DFT-PBE predicts that hexagonal InBN$_{2}$ (space group P$\bar{6}$m2) (remark: without LO-TO splitting) has a top optical phonon of 792 cm⁻¹.
MACE-MPA-0 (machine-learned potential) gives ZrCo6Si2Ge4 (space group P-6m2) a volume of 13.0 Å³ per atom.
DFT-PBEsol predicts that cubic BSb (space group F$\bar{4}$3m) has a volume of 17.9 Å³ per atom.
DFT (LDA) predicts that cubic TlPbI$_{3}$ (space group Pm$\bar{3}$m) has a Poisson's ratio (Hill average) of 0.359.
DFT-PBE gives orthorhombic GeHfO$_{3}$ (space group Amm2) (keeping the GeTiO$_{3}$ lattice) a mean distance to the nearest neighbour of 1.931 Å and a mean distance from the Hf site to its 4 nearest neighbours of 1.959 Å.
GW (G0W0@PBE) gives cubic CdF$_{2}$ a calculated smallest direct gap of 6.132 eV. Experiment gives CdF2 (Fm-3m) a smallest direct gap of 8.4 eV.
DFT-PBE predicts that monoclinic ordered AlP$_{0.75}$As$_{0.25}$ (space group Cm) (under biaxial strain of +2.4% in the (001) plane) has an energy relative to the unstrained cell of 10.54 meV/atom and a mean in-plane stress, positive in tension of 3.240 GPa.
mBJ predicts that Pb2ZrTiO6 (space group P4mm) (-3% biaxial strain in the (001) plane, other dimensions held) has a calculated smallest direct gap of 3.720 eV.
rVV10 predicts that WMoS2Se2 (space group Cm) (+3.6% uniaxial strain along [001]) (remark: doubtful) has a mean electron mass of 0.69 electron masses.
GFN1-xTB (tight binding) gives NbWS2Se2 (space group P-6m2) a lowest optical phonon at the zone centre (negative if imaginary) of 14.76 cm⁻¹.
LAK predicts that Ni3Si (space group Pm-3m) has a mean Fermi velocity of 1.671 10⁵ m/s.
PET-OMat-S (machine-learned potential) predicts that tetragonal Hf$_{2}$TiVN$_{4}$ (space group P4mm) has an energy of formation of -1.59 eV per atom.